Q: What does DFT-LDA give for BaSrTi<sub>2</sub>O<sub>6</sub> [Fm-3m]?
A: The Hill-averaged shear modulus G<sub>H</sub> is 127.9 GPa, the modulus of elasticity (Hill average) is 315.1 GPa, the Poisson's ratio from the Hill-averaged bulk and shear moduli is 0.232, the polycrystalline longitudinal elastic wave velocity v<sub>l</sub> is 7.945 km/s, the aggregate shear-wave velocity V<sub>S</sub> is 4.696 km/s and the Debye temperature (elastic) is 677.9 K.

Q: What does PET-OMat-S (machine-learned potential) give for CoCuAl [F-43m]?
A: The Hill-averaged shear modulus G<sub>H</sub> is 3.72 GPa, the modulus of elasticity (Hill average) is 11.06 GPa, the elastic constant C<sub>11</sub> is 121.3 GPa, the elastic constant C<sub>12</sub> is 119.5 GPa and the elastic constant C<sub>44</sub> is 8.59 GPa.

Task: estimate the SevenNet-l3i5 (machine-learned potential) result for MnFe<sub>2</sub> [P-3m1].
Answer: Hill-averaged shear modulus G<sub>H</sub> 56.64 GPa, modulus of elasticity (Hill average) 154.2 GPa, elastic constant C<sub>11</sub> 334.1 GPa, elastic constant C<sub>12</sub> 128.6 GPa, elastic constant C<sub>13</sub> 82.14 GPa and elastic constant C<sub>33</sub> 413.9 GPa

Q: What does PET-OMAD-S+D3(BJ) (machine-learned potential) give for In<sub>2</sub>AlGa<sub>3</sub>Sb<sub>2</sub>As<sub>4</sub> [C2]?
A: The Hill-averaged shear modulus G<sub>H</sub> is 26.01 GPa, the modulus of elasticity (Hill average) is 68.13 GPa, the highest Γ-point phonon frequency of the simulation cell is 335.8 cm⁻¹, the E<sub>mix</sub> (ref. InAl<sub>2</sub>SbAs<sub>2</sub> and InGa<sub>2</sub>SbAs<sub>2</sub>, both Imm2) is 6.927 meV atom⁻¹, the Poisson's ratio from the Hill-averaged bulk and shear moduli is 0.309 and the calculated Vickers hardness (empirical relation) is 3.928 GPa.

Q: What does MACE-MPA-0 (machine-learned potential) give for Ti<sub>2</sub>CoCuSb<sub>2</sub> [R3m]?
A: The Hill-averaged shear modulus G<sub>H</sub> is 56.48 GPa, the modulus of elasticity (Hill average) is 146.6 GPa, the elastic constant C<sub>11</sub> is 197.3 GPa, the elastic constant C<sub>12</sub> is 82.69 GPa, the elastic constant C<sub>13</sub> is 82.07 GPa and the elastic constant C<sub>33</sub> is 200.7 GPa.

Q: What does MACE-MPA-0+D3(BJ) (machine-learned potential) give for Cu3In2AlO6 [C2/m]?
A: The Hill-averaged shear modulus G<sub>H</sub> is 44.06 GPa, the modulus of elasticity (Hill average) is 119.4 GPa, the Poisson's ratio from the Hill-averaged bulk and shear moduli is 0.355, the polycrystalline longitudinal elastic wave velocity v<sub>l</sub> is 5.748 km/s, the aggregate shear-wave velocity V<sub>S</sub> is 2.725 km/s and the Debye temperature (elastic) is 391.5 K.

Task: estimate the PET-MAD-S 1.6 (machine-learned potential) result for TaNbN2 [P-6m2].
Answer: Hill-averaged shear modulus G<sub>H</sub> 184.9 GPa, modulus of elasticity (Hill average) 447.8 GPa, elastic constant C<sub>11</sub> 497.1 GPa, elastic constant C<sub>12</sub> 183.0 GPa, elastic constant C<sub>13</sub> 92.18 GPa and elastic constant C<sub>33</sub> 595.9 GPa

Experimentally, SnSe (Pnma) has a shear modulus of 9.7 GPa (ultrasonic pulse echo) and a Young's modulus of 26.4 GPa (ultrasonic pulse echo). Experimentally, SnSe (α, Pnma) has a Poisson's ratio of 0.22.
Q: What does PET-MAD-S 1.6 (machine-learned potential) give for NaCl-type SnSe?
A: The Hill-averaged shear modulus G<sub>H</sub> is 25.96 GPa, the modulus of elasticity (Hill average) is 66.48 GPa, the elastic constant C<sub>11</sub> is 118.1 GPa, the elastic constant C<sub>12</sub> is 16.60 GPa, the elastic constant C<sub>44</sub> is 16.00 GPa and the Poisson's ratio from the Hill-averaged bulk and shear moduli is 0.280.

Q: What does PET-MAD-S 1.6+D3(BJ) (machine-learned potential) give for MgCdI<sub>4</sub> [P2<sub>1</sub>/m]?
A: The Hill-averaged shear modulus G<sub>H</sub> is 5.51 GPa, the modulus of elasticity (Hill average) is 14.39 GPa and the highest Γ-point phonon frequency of the simulation cell is 304.0 cm⁻¹.

Task: estimate the GGA-PBEsol result for InGaSb<sub>2</sub> [P3m1] (remark: doubtful).
Answer: Hill-averaged shear modulus G<sub>H</sub> 23.99 GPa, modulus of elasticity (Hill average) 61.29 GPa, elastic constant C<sub>11</sub> 79.70 GPa, elastic constant C<sub>12</sub> 31.03 GPa, elastic constant C<sub>13</sub> 23.54 GPa and elastic constant C<sub>33</sub> 98.23 GPa

Q: What does GGA-PBEsol give for In<sub>2</sub>Al<sub>3</sub>As<sub>4</sub>Sb [R3m]?
A: The Hill-averaged shear modulus G<sub>H</sub> is 31.00 GPa, the modulus of elasticity (Hill average) is 79.45 GPa, the elastic constant C<sub>11</sub> is 107.5 GPa, the elastic constant C<sub>12</sub> is 39.41 GPa and the elastic constant C<sub>13</sub> is 33.63 GPa.

Task: estimate the AM05 result for rock-salt YP [Fm-3m].
Answer: Hill-averaged shear modulus G<sub>H</sub> 63.88 GPa, modulus of elasticity (Hill average) 154.9 GPa, elastic constant C<sub>11</sub> 219.2 GPa, elastic constant C<sub>12</sub> 25.05 GPa and elastic constant C<sub>44</sub> 47.97 GPa

Task: estimate the PET-OMAD-S (machine-learned potential) result for InAlS<sub>3</sub> [Cc].
Answer: Hill-averaged shear modulus G<sub>H</sub> 17.06 GPa, modulus of elasticity (Hill average) 42.01 GPa, highest Γ-point phonon frequency of the simulation cell 491.0 cm⁻¹, Poisson's ratio from the Hill-averaged bulk and shear moduli 0.231, polycrystalline longitudinal elastic wave velocity v<sub>l</sub> 3.830 km/s and aggregate shear-wave velocity V<sub>S</sub> 2.264 km/s

Experimentally, Sc2O3 (Ia-3) has a Young's modulus of 225 GPa (ceramic). Experimentally, Sc2O3 (cubic, Ia-3) has a shear modulus of 90 GPa (293 K).
Task: estimate the r²SCAN result for Sc<sub>2</sub>O<sub>3</sub> [R-3c].
Answer: Hill-averaged shear modulus G<sub>H</sub> 89.36 GPa, modulus of elasticity (Hill average) 231.7 GPa, elastic constant C<sub>11</sub> 333.9 GPa, elastic constant C<sub>12</sub> 159.7 GPa, elastic constant C<sub>13</sub> 118.9 GPa and elastic constant C<sub>33</sub> 265.4 GPa

Task: estimate the PET-OMAD-S (machine-learned potential) result for NaScPd<sub>2</sub> [P4/mmm].
Answer: Hill-averaged shear modulus G<sub>H</sub> 21.67 GPa, modulus of elasticity (Hill average) 56.60 GPa, elastic constant C<sub>11</sub> 67.60 GPa, elastic constant C<sub>12</sub> 47.58 GPa, elastic constant C<sub>13</sub> 36.47 GPa and elastic constant C<sub>33</sub> 63.71 GPa

Q: What does SevenNet-0 (machine-learned potential) give for Ti<sub>4</sub>FeCo<sub>5</sub>Ga<sub>2</sub> [Amm2]?
A: The Hill-averaged shear modulus G<sub>H</sub> is 43.55 GPa, the modulus of elasticity (Hill average) is 120.4 GPa, the highest Γ-point phonon frequency of the simulation cell is 339.0 cm⁻¹, the E<sub>mix</sub> (ref. Ti<sub>2</sub>Fe<sub>3</sub>Ga and Ti<sub>2</sub>Co<sub>3</sub>Ga, both P63/mmc) is -3.893 meV atom⁻¹, the Poisson's ratio from the Hill-averaged bulk and shear moduli is 0.383 and the polycrystalline longitudinal elastic wave velocity v<sub>l</sub> is 5.617 km/s.

Task: estimate the MACE-MPA-0+D3(BJ) (machine-learned potential) result for CdZn5S3Se3 [P3m1].
Answer: Hill-averaged shear modulus G<sub>H</sub> 24.64 GPa, modulus of elasticity (Hill average) 65.78 GPa, elastic constant C<sub>11</sub> 99.41 GPa, elastic constant C<sub>12</sub> 52.33 GPa, elastic constant C<sub>13</sub> 42.28 GPa and elastic constant C<sub>33</sub> 127.0 GPa

Task: estimate the GGA-PBEsol result for Sn<sub>2</sub>GeSiO<sub>8</sub> [C2].
Answer: Hill-averaged shear modulus G<sub>H</sub> 13.48 GPa, modulus of elasticity (Hill average) 27.16 GPa, polycrystalline longitudinal elastic wave velocity v<sub>l</sub> 2.602 km/s, aggregate shear-wave velocity V<sub>S</sub> 1.833 km/s and Debye temperature (elastic) 234.6 K

Q: What does r²SCAN give for LaCu<sub>2</sub>InO<sub>4</sub> [C2/m]?
A: The Hill-averaged shear modulus G<sub>H</sub> is 27.27 GPa, the modulus of elasticity (Hill average) is 76.02 GPa, the Poisson's ratio from the Hill-averaged bulk and shear moduli is 0.394, the polycrystalline longitudinal elastic wave velocity v<sub>l</sub> is 5.176 km/s and the aggregate shear-wave velocity V<sub>S</sub> is 2.167 km/s.

As measured, CdGeAs2 (I-42d) has a shear modulus of 29.5 GPa, a Young's modulus of 76.2 GPa, a C11 of 98 GPa (single crystal), a C12 of 59.6 GPa (tetragonal, single crystal, 298 K), a C13 of 59.7 GPa (chalcopyrite, single crystal, 290 K, ultrasonic wave velocity) and a C33 of 86.6 GPa (single crystal).
Q: What does SevenNet-0 (machine-learned potential) give for chalcopyrite CdGeAs<sub>2</sub>?
A: The Hill-averaged shear modulus G<sub>H</sub> is 12.13 GPa, the modulus of elasticity (Hill average) is 33.59 GPa, the elastic constant C<sub>11</sub> is 60.93 GPa, the elastic constant C<sub>12</sub> is 44.86 GPa, the elastic constant C<sub>13</sub> is 42.06 GPa and the elastic constant C<sub>33</sub> is 59.07 GPa.

Q: What does MACE-MPA-0+D3(BJ) (machine-learned potential) give for VAsO<sub>5</sub> [P-1] (remark: doubtful: it relaxed to a cell whose proportions differ from the given one's by over 8%)?
A: The Hill-averaged shear modulus G<sub>H</sub> is 11.44 GPa, the modulus of elasticity (Hill average) is 27.74 GPa and the Poisson's ratio from the Hill-averaged bulk and shear moduli is 0.213.

Q: What does GGA-PBEsol give for Ga2AlAsSb2 [P3m1]?
A: The Hill-averaged shear modulus G<sub>H</sub> is 30.99 GPa, the modulus of elasticity (Hill average) is 78.75 GPa, the elastic constant C<sub>11</sub> is 101.8 GPa, the elastic constant C<sub>12</sub> is 37.71 GPa, the elastic constant C<sub>13</sub> is 30.79 GPa and the elastic constant C<sub>33</sub> is 113.0 GPa.

Experimentally, CuBr (F-43m) has a C11 of 43.5 GPa, a C12 of 34.9 GPa and a C44 of 14.7 GPa.
Q: What does PET-OMAD-S+D3(BJ) (machine-learned potential) give for gamma-CuBr [F-43m]?
A: The Hill-averaged shear modulus G<sub>H</sub> is 8.75 GPa, the modulus of elasticity (Hill average) is 25.04 GPa, the elastic constant C<sub>11</sub> is 66.65 GPa, the elastic constant C<sub>12</sub> is 58.34 GPa, the elastic constant C<sub>44</sub> is 14.33 GPa and the Poisson's ratio from the Hill-averaged bulk and shear moduli is 0.432.

Q: What does MACE-MPA-0 (machine-learned potential) give for MnFeCo<sub>6</sub>Pt<sub>2</sub>Ni<sub>6</sub> [I-42m]?
A: The Hill-averaged shear modulus G<sub>H</sub> is 102.1 GPa, the modulus of elasticity (Hill average) is 260.9 GPa, the highest Γ-point phonon frequency of the simulation cell is 253.0 cm⁻¹ and the E<sub>mix</sub> (ref. FeCo<sub>3</sub>PtNi<sub>3</sub> and MnCo<sub>3</sub>PtNi<sub>3</sub>, both P-4m2) is -3.145 meV atom⁻¹.